At the rev-vdW-DF2 level, Ni in Fm-3m shows a lattice parameter along the a axis of 3.494 angstrom. As measured, it has a = 3.52 Å (fcc, 298 K). According to r2SCANh, YAB (YAl<sub>3</sub>(BO<sub>3</sub>)<sub>4</sub>) has a calculated smallest direct band-gap energy E<sub>g</sub>,dir of 7.16 eV. In the lab, it shows an optical gap of 7.29 eV (vacuum-ultraviolet transmission cutoff). At the r2SCAN+D3 level, tetragonal NdVO<sub>4</sub> in No. 141 shows a V/N of 14.4 Å^3/atom. Measurements on NdVO4 (I41/amd) find a volume of 14.39 Å³/atom (diffraction). According to revPBE, X2-Y<sub>2</sub>SiO<sub>5</sub> has a formation energy from the elements of -3.21 eV/atom. Experimentally, it has a formation enthalpy of -2868 kJ/mol (high-temperature drop solution calorimetry). At the revPBE+D3 level, hexagonal Nd<sub>3</sub>Ga<sub>3</sub>Ge<sub>2</sub>O<sub>10</sub>S<sub>3</sub> in No. 190 shows a lattice parameter along the a axis of 10.082 angstrom and a lattice parameter c of 7.344 angstrom. Experiment gives it a = 10.016, c = 7.337 Å (hexagonal, single crystal). At the BLYP level, scheelite-type SrMoO<sub>4</sub> in No. 88 shows a V/N of 15.7 Å^3/atom. In experiments on SrMoO4 (I41/a), the volume is 14.59 Å³/atom (diffraction). At the HSE06+D3 level, AlB2-type HfB2 in P6/mmm shows a formation energy from the elements of -1.19 eV/atom. As measured, it has a formation enthalpy of -336.6 kJ/mol (hexagonal, 298 K). According to vdW-DF-cx, CsCl-type CsI has an elastic modulus C<sub>33</sub> of 25.1 GPa, an elastic modulus C<sub>44</sub> of 8.6 GPa and an elastic modulus C<sub>66</sub> of 8.6 GPa. In the lab, it shows a C44 of 6.2 GPa (cesium chloride, single crystal).